First-principles data

Compound	Symmetry	System	experimental value	Theory	Remark	Result
TaTi2W3Al2	C2	-	-	r²SCAN	-	mean density of states in a window of roughly ±0.2 eV centred on EF 1.026 states/eV per atom
Hf2ZrSiO8	P-42m	-	-	HSE12s	-	theoretical band gap 5.95 eV
SmCsSe2	R-3m	-	-	PET-OMat-S (machine-learned potential)	-	lowest optical phonon frequency at Γ (imaginary shown as negative) 50.03 cm-1
Na2AsGeH	P2_1/m	-	-	vdW-DF-cx	doubtful: it includes the strain energy of another functional's geometry	E_f -0.28 eV per atom
LaCdPO	R-3m	-	-	SevenNet-0 (machine-learned potential)	without LO-TO splitting	highest phonon wavenumber at q = 0 (without LO–TO splitting) 409 cm-1
C4H11NO2	P2_1/c	at 3 GPa	C4H11NO2 (P21/c) at ambient pressure: volume 7.95 Å³/atom (200 K, diffraction)	r²SCAN+D3(BJ)	-	V/N 6.5 Å³/atom
double perovskite Sr2FeMoO6	I4/m	-	-	r²SCAN	-	E_f -2.63 eV per atom
TaMnAl2	P4/mmm	-	-	PBEsol	doubtful	⟨vF⟩ 3.499 10⁵ m/s
B20 MnGe	-	-	saturation moment per atom 1 μB (cubic B20 (FeSi type), ceramic, high-field magnetisation)	HSE06	-	magnetic moment per atom 1.35 μ_B/atom
CuNiO2	C2/m	up-up-down magnetic order	-	SOGGA	-	magnetic moment per atom 0.08 μ_B/atom
Ru3Ir2Co2	R-3m	-	-	r²SCAN	-	magnetic moment per atom 0.60 μ_B/atom
Ruddlesden–Popper Li2SrNb2O7	I4/mmm	+1% biaxial (001) strain at constant perpendicular cell length	-	PBEsol	-	theoretical Eg^dir 1.976 eV